Calculated properties

Compound	Symmetry	Case	Method	Remark	Result	expt.
LaRh2GaGe	I4mm	-	DFT (LDA)	-	V/N 17.9 Å³ per atom	-
SrPbO2	Pmc21	-	DFT (r2SCAN)	-	computed energy gap 1.73 eV	-
NaGaGeO4	I-4	-	DFT-PBEsol	-	Θ_D (elastic) 334.9 K	-
Ti2TaNbC4	P4mm	-	HISS	-	density of states within about 0.2 eV of the Fermi energy 0.183 states/eV per atom	-
Cu2AlInW4O16	C2	-	r²SCAN+D3(BJ)-ATM	-	hole conductivity effective mass (directional harmonic mean) 2.667 m0	-
BiNbO4 (bismuth niobate)	Cmc21	under uniaxial strain of +0.75% in the [010] direction	DFT-PBEsol	without LO-TO splitting	highest phonon wavenumber at q = 0 (without LO–TO splitting) 859 cm-1	unstrained BiNbO4 (Pnna): highest zone-centre phonon = 894 cm⁻¹ (powder, Raman scattering at room temperature)
K2CdBr2Cl2	C2/m	-1.5% biaxial strain in the (001) plane	DFT (LDA)	without LO-TO splitting	highest phonon wavenumber at q = 0 (without LO–TO splitting) 238 cm-1	-
AlSeCl7	P1	pressurized to 2 GPa	r²SCAN+D3(BJ)	-	longest Se bond length in the first coordination shell 2.164 angstrom; ΔV/V_0 -10.66 %	-
CaAuNiGe2	I-4m2	-	DFT-PBEsol	-	lowest Γ-point phonon frequency excluding acoustic modes (imaginary reported as negative) 23.24 cm-1	-
Ag2AsS3	Imm2	(100) biaxial strain, ε = -1.5%	hybrid DFT (HSE06)	doubtful: it relaxed to a cell whose proportions differ from the given one's by over 8%	computed energy gap 0.00 eV	-
Ti3Zn2In	P4/mmm	-	DFT (r2SCAN)	-	E_form -0.22 eV/atom	-
Li2ZnSc2Se4S	Cm	-	DFT-PBEsol	-	direction-averaged optical dielectric constant 5.586; static refractive index n(0) averaged over directions 2.363	-
LiYAuIn	F-43m	-	PET-OMat-S (machine-learned potential)	-	lowest Γ-point phonon frequency excluding acoustic modes (imaginary reported as negative) 109.6 cm-1; average κ_L at room temperature 2.601 W/m-K; average lattice thermal conductivity of the isotopically pure crystal at room temperature 2.622 W/m-K	-
SrIrZn	P-6m2	-	DFT-PBEsol	without LO-TO splitting	highest phonon wavenumber at q = 0 (without LO–TO splitting) 235 cm-1	-
Fe3Se4	Fd-3m	-	DFT-PBEsol	not the ground state; without LO-TO splitting	highest phonon wavenumber at q = 0 (without LO–TO splitting) 300 cm-1	-
HF	Cmc21	at 1 GPa	PET-OMAD-S+D3(BJ) (machine-learned potential)	doubtful: it relaxed to a cell whose proportions differ from the given one's by over 8%	lowest Γ-point phonon frequency excluding acoustic modes (imaginary reported as negative) 67.69 cm-1	-
PtHgF6	R-3	-	LDA+U	-	hole conductivity effective mass (directional harmonic mean) 2.709 m0	-
2H-tungsten ditelluride	P63/mmc	-	r²SCAN+rVV10	-	V/N 25.7 Å³ per atom	-
ZnAsSe2S	P-1	on the lattice of ZnPSe2S	DD-RSH-CAM	-	computed energy gap 2.11 eV	-
InPS	P21/m	-	DFT-PBEsol	-	lowest Γ-point phonon frequency excluding acoustic modes (imaginary reported as negative) 46.73 cm-1	-
marcasite-type FeSe2	Pnnm	+2% biaxial strain in the (010) plane	hybrid DFT (HSE06)	-	computed energy gap 1.65 eV	unstrained FeSe2 (Pnnm): band gap = 0.9 eV
CsScS2O8	P-3m1	-	DFT-PBEsol	-	lowest Γ-point phonon frequency excluding acoustic modes (imaginary reported as negative) -64.90 cm-1; direction-averaged optical dielectric constant 2.648; static refractive index n(0) averaged over directions 1.627; refractive index difference n_e − n_o -0.049	CsScS2O8 (trigonal, anhydrous alum type, P321): refractive index = 1.56 (single crystal, at 589 nm, along c)
Rb2Ca2PAs	P4mm	-	r²SCANh	-	computed lowest direct bandgap 2.537 eV	-
Zr2CuAs4	P-4m2	-	HISS	-	C33 139.7 GPa; C44 69.54 GPa; Poisson's ratio (Voigt–Reuss–Hill average) 0.255; longitudinal wave speed c_L in a polycrystal 5.397 km/s; S-wave velocity of the polycrystalline material 3.095 km/s; Θ_D (elastic) 388.1 K	-